When RuRhAlSi(1 1 0) surface in F-43m (8.3 Å film) is calculated with hybrid DFT (HSE06), the calculated E_g is 0.00 eV.
We ran SevenNet-0 (machine-learned potential) on ZrRhAg2 in I4/mmm (remark: without LO-TO splitting) and found that its highest Γ-point phonon frequency is 203 1/cm.
We ran r2SCAN0 on a Re_{Ge} center in Ge2As2Te5 in P-3m1 (12.5% Re) (remark: doubtful) and found that its calculated max. energy gap near E_F is 0.517 eV, its calculated HOMO-LUMO gap is 0.517 eV, its net spin magnetization integrated over the cell is 1.002 μB and its highest spin moment of any atom is 0.859 μB.
When a Se_{S} center (site 6 of 8) in CdZn7S8 in Pm (1 in 16) is calculated with BLYP (remark: doubtful: it includes the strain energy of another functional's geometry), the ΔE_sub is 0.27 eV.
When the (11-20) surface of Ba2AuN in R-3m (14.0 Å film) is calculated with DFT-PBEsol, the surface formation energy is 0.50 J/m².
When Ag2Cu2Pd in Amm2 is calculated with DFT-PBEsol, the electronic DOS in a window of about ±0.4 eV centered on the Fermi energy is 0.297 states/eV per atom and the E_mix (ref. Ag2Cu3 and Ag2Pd3, both I4/mmm) is -50.80 meV atom⁻¹.
We ran DFT (LDA) on a Fe_{Ta} (q = 0) center in TaFe in Pm-3m (32-atom cell) and found that its electronic DOS in a window of about ±0.4 eV centered on the Fermi energy is 0.894 states/eV per atom, its spin polarisation in the vicinity of the Fermi level is 41.86 %, its net spin magnetization integrated over the cell is 17.16 μB and its highest spin moment of any atom is 2.679 μB.
We ran hybrid DFT (HSE06) on Cu2ZnSnS4 in I-42m and found that its calculated max. energy gap near E_F is 1.176 eV and its calculated HOMO-LUMO gap is 1.176 eV.
We ran DFT-PBEsol on a V_{Au} (q = 0) center in AuAlS2 in P4_2/m (32-atom cell, from the pure elements) and found that its ΔE_f is 1.29 eV.
When a nanosheet of AsSe2 in C2/m (2 layers) is calculated with PBEsol+D3, the E_vac − E_CBM is 4.28 eV.
When FrTlCl3(1 1 0) surface in Fm-3m (7.8 Å film) is calculated with hybrid DFT (HSE06), the surface formation energy is 0.10 J/m².
We ran SOGGA on a (010)-cut slab of VNi2Ge (about 8 Å thick (on the ordered crystal's own axes)) and found that its workfunction is 4.58 eV.
We ran DFT (r2SCAN) on a Sn_{Sb} center in RaSb2O6 in P-31m (1 in 12) and found that its unit-cell parameter a is 5.355 Å, its unit-cell parameter c is 5.961 Å, its average distance from the impurity site to the 6 nearest atoms is 2.062 Å and its per-atom volume change ΔV/V_0 is 0.094 %.
When a (1 1 0) slab of MgC2 (magnesium acetylide) in P4_2/mnm (8.3 Å film) is calculated with HISS, the E_vac − E_CBM is 3.08 eV.
When MnOF2(0 1 0) surface in P2_1/c (7.4 Å film) is calculated with DFT-PBEsol, the surface formation energy is 0.22 J/m².
When V3Ag2(1 1 0) surface in I4/mmm (4.2 Å film) is calculated with BEEF-vdW (remark: doubtful: it includes the strain energy of another functional's geometry), the surface formation energy is 1.59 J/m².
When BaCaZn(1 0 1) surface in P4/nmm (11.1 Å film) is calculated with PET-OMAD-S (machine-learned potential), the surface formation energy is 0.47 J/m².
We ran optB88-vdW on a Ni_{Pt} center (11-fold site) in hexagonal diplatinum silicide (5.56% Ni) and found that its electronic DOS in a window of about ±0.4 eV centered on the Fermi energy is 0.221 states/eV per atom.
We ran hybrid DFT (HSE06) on a V_{N} (q = 0) center (site 1 of 3) in Ga6N3P2As in Pm (24-atom cell) and found that its electronic DOS in a window of about ±0.4 eV centered on the Fermi energy is 0.085 states/eV per atom.
When a vanadium-for-Cd substitution in hexagonal cadmium telluride (1 in 18) is calculated with hybrid DFT (HSE06) (remark: doubtful), the calculated max. energy gap near E_F is 1.044 eV and the calculated HOMO-LUMO gap is 1.044 eV. In experiments on CdTe (P63mc), the band gap is 1.47 eV (film, UV-Vis absorption).
When Ge9C(1 0 0) surface in Imm2 (5.8 Å film) is calculated with DFT (r2SCAN), the workfunction is 4.82 eV.
When TiSnS4(0 1 0) surface in P2_1/c (9.2 Å film) is calculated with DFT-PBEsol, the E_vac − E_CBM is 4.99 eV.
When a Sb_{Si} center (site 1 of 2) in NbMoSi2C4 in P3m1 (1 in 8) is calculated with DFT (r2SCAN), the ΔE_sub is 2.80 eV.
We ran optB88-vdW on VNi4Ga in P-1 and found that its electronic DOS in a window of about ±0.4 eV centered on the Fermi energy is 0.851 states/eV per atom.
We ran PBEsol+DMFT on Co2PtNi3 in R-3m and found that its largest local d moment surviving at long times in the paramagnet is 1.458 μB, its instantaneous d-shell moment (maximum over sites) is 1.839 μB and its quasiparticle mass enhancement is 2.834.
When ScBiS2 in C2/c is calculated with HSEsol, the calculated E_g is 0.00 eV.
When Ti5In in Cmmm is calculated with DFT-PBEsol, the ΔE_f is -0.11 eV atom⁻¹.
When a C_{i} (q = 0) center in BaMo6Te8 in R-3 (30-atom cell) is calculated with DFT (r2SCAN), the largest host-atom relaxation distance is 0.846 Å.
We ran B1WC on a neutral P vacancy (site 4 of 8) in GaAl7P8 in P3m1 (64-atom cell) and found that its calculated HOMO-LUMO gap is 0.000 eV.
We ran r2SCAN+D3(BJ) on Nb5Se2 in I4/mmm and found that its mean atomic volume is 18.6 Å^3/atom.
When Ba2Pt2Al(11-20) surface in R-3m (6.5 Å film) is calculated with hybrid DFT (HSE06) (remark: doubtful: it includes the strain energy of another functional's geometry), the surface formation energy is 0.59 J/m².
When a V_{Ta} (q = 0) center in Ti2TaNbC3 in R3m (28-atom cell, from the pure elements) is calculated with DFT (r2SCAN), the ΔE_f is 5.91 eV.